[PBE0] Cd₃SSeTe (Imm2): computed band gap = 2.05 eV
[PBEsol] Ca₂RuCoSn₄ (Pm): electronic density of states near the Fermi level (within about 0.4 eV) = 0.568 states/eV per atom
[LDA] (001) CsTiTe₂ surface (C2/c), 8.8 Å film: ionization energy = 4.16 eV
[HSE06] (11-20) WMoCrC₃ surface (P3m1), 4.3 Å film: computed band gap = 0.00 eV
[r2SCAN] InBP2 (P3m1): unit cell dimension a = 3.647 Å, c lattice constant = 12.63 Å
[PBEsol] Ti₆ZnGa (P4/mmm): electronic density of states near the Fermi level (within about 0.4 eV) = 1.101 states/eV per atom
[TM] (110) Cr₃Ru surface (P4/mmm), 8.0 Å film (remark: doubtful): magnetic moment = 0.45 Bohr magnetons per atom
[r2SCAN] SiO₂ (Cmc2₁), nitrogen dopant on an oxygen site (site 2 of 5), 1 in 16: substitution energy = 5.25 eV
[r2SCAN] ZrTi2Sn2Se10 (C2/m), sheet, 1 layer: ionization energy = 5.87 eV
[DD-RSH-CAM] monoclinic ZrO2 (P21/c), Mg substituting for Zr, 1 in 8: computed energy separation between the highest filled and lowest empty states = 3.679 eV, net spin magnetisation per cell = 2 μ_B, maximum site-projected spin moment = 0.879 μ_B
[vdW-DF2] (010) TiNb₃Ga₂ surface (Cmmm), 13.0 Å film: electronic density of states near the Fermi level (within about 0.2 eV) = 1.002 states/eV per atom
[HSE06] Mg₂Si (Fm-3m): computed largest gap near E_F = 0.574 eV, computed energy separation between the highest filled and lowest empty states = 0.574 eV [experiment: band gap = 0.77 eV (extrapolated to 0 K)]
[optPBE-vdW] Sc₃PdGe₃ (C2/m) (remark: doubtful: it includes the strain energy of another functional's geometry): E_f = -0.84 eV/atom
[r2SCAN] (101) α-cristobalite GeO₂ surface, 8.2 Å film: E_surf = 0.66 J/m2
[MACE-MPA-0 (machine-learned potential)] Cu3Au-type PdCu₃, tantalum dopant on a palladium site, 1 in 8: substitution energy = 1.30 eV
[rVV10] Ta₂Nb₂MoSe₁₀ (R3m): electronic density of states near the Fermi level (within about 0.4 eV) = 0.602 states/eV per atom